Calculated properties

[r²SCAN] wurtzite CdS in No. 186: melting point = 1549 K; vs experiment: melting point = 1750 K (wurtzite, under pressure above 3.85 bar)
[GGA-PBEsol] NaCl-type BaS: melting point = 2174 K; vs experiment: melting point = 2230 °C
[r²SCAN] rock-salt CsCl in Fm-3m: melting point = 804.2 K; vs experiment: melting point = 918 K (NaCl type)
[r²SCAN] rock-salt RbCl in No. 225: melting point = 895.3 K; vs experiment: melting point = 998 K
[r²SCAN] zinc-blende BiGa: melting point = 602.6 K
[r²SCAN] B2 NiGa in Pm-3m: melting point = 1285 K; vs experiment: melting point = 1493 K (β, congruent)
[r²SCAN] chalcopyrite GaAgTe2: melting point = 949.3 K; vs experiment: melting point = 705 °C (chalcopyrite)
[r²SCAN] NaCl-type SrO: melting point = 2689 K, Poisson's ratio (Hill average) = 0.236, longitudinal speed of sound in a polycrystal = 5.902 km/s, transverse speed of sound in a polycrystal = 3.469 km/s, elastic Debye temperature = 442.8 K; vs experiment: melting point = 2933 K, Poisson's ratio = 0.21 (cubic, polycrystal, 293 K), longitudinal speed of sound = 5.674 km/s (300 K, Hill average of single-crystal elastic constants), transverse speed of sound = 3.43 km/s (rock salt, single crystal, 300 K, Hill average from single-crystal constants, ultrasonic pulse), Debye temperature = 438.5 K (rock salt, 296 K, from elastic constants, Hill average of single-crystal elastic constants, ultrasonic pulse)
[r²SCAN] MgO, 9 GPa: melting point = 3954 K; vs experiment: MgO (Fm-3m) at ambient pressure: melting point = 2900 °C (ceramic, approximate)
[r²SCAN] rock-salt NaBr in No. 225: melting point = 974.6 K; vs experiment: melting point = 750 °C
[r²SCAN] B20 RuGe in P213, at 6 GPa: melting point = 1843 K; vs experiment: RuGe (P213) at ambient pressure: melting point = 1783 K (differential thermal analysis)
[GGA-PBEsol] rock-salt SnTe in Fm-3m, at 6 GPa: melting point = 919.2 K; vs experiment: SnTe (halite, Fm-3m) at ambient pressure: melting point = 1080 K (maximum melting point)